Simulation summary

Experiment gives SnS1.25Se0.75 (alloy, P-3m1) an optical gap of 1.71 eV (300 K, piezoreflectance). Sn4S5Se3 [P3m1] was studied in GLLB-SC, where its calculated minimum direct band gap equals 1.641 eV. In the lab, unstrained GeI2 (P-3m1) shows a band gap of 2.59 eV (optical measurement). germanium(II) iodide [P4_2/mnm] (constrained to the SnI2 lattice) was studied in HSE, where its calculated minimum direct band gap equals 2.171 eV. Ga4TeSeS2 [P3m1] (-0.8% biaxial strain in the (0001) plane) was studied in HSE06@PBE, where its calculated minimum direct band gap equals 0.857 eV. Within HSE, GaScN2 [P3m1] is found to have a calculated minimum direct band gap of 3.296 eV. Within GGA-PBE, Cd3Se2Te [P3m1] (+0.75% uniaxial strain along [0001]) is found to have a calculated minimum direct band gap of 0.172 eV. An ultrathin sheet of CdBrI (-0.8% in-plane biaxial strain) was studied in GGA-PBEsol, where its calculated minimum direct band gap equals 2.563 eV. HgZnSSe [R3m] was studied in GGA-PBEsol, where its calculated minimum direct band gap equals 0.171 eV. Experiment gives unstrained NaSbTe2 (alloy, Fm-3m) a band gap of 0.47 eV. Within GGA-PBEsol, NaSbTe2 [R-3m] (uniaxial strain ∥ [0001]: +3.6%, transverse dimensions constant) is found to have a calculated minimum direct band gap of 1.085 eV. Within GGA-PBE, Sc2GaN3 [P-3m1] is found to have a calculated minimum direct band gap of 2.031 eV. When BiCu3S3 (P212121) is measured, the smallest direct gap is 1.18 eV (film, 80 K, optical absorption onset). BiCu3S3 [R-3] ((0001)-plane biaxial strain: -0.8%) was studied in r²SCAN, where its calculated minimum direct band gap equals 1.086 eV. Within LAK, GeSi5C6 [P31m] ((10-10)-plane biaxial strain: +1%) is found to have a calculated minimum direct band gap of 3.152 eV. Within GFN1-xTB (tight binding), wurtzite SiGe (uniaxial strain ∥ [1-100]: +1%) is found to have a calculated minimum direct band gap of 0.926 eV. Within HSE, MgLa2TiO6 [P2_1/c] is found to have a calculated minimum direct band gap of 4.834 eV. Within GGA-PBEsol, Na2CuP [Cmcm] is found to have a calculated minimum direct band gap of 0.740 eV. Within GGA-PBE, calcite-type gallium orthoborate ((0001)-plane biaxial strain: -1.5%) is found to have a calculated minimum direct band gap of 4.007 eV. α-HScO2 [Pnma] was studied in HSE, where its calculated minimum direct band gap equals 6.521 eV.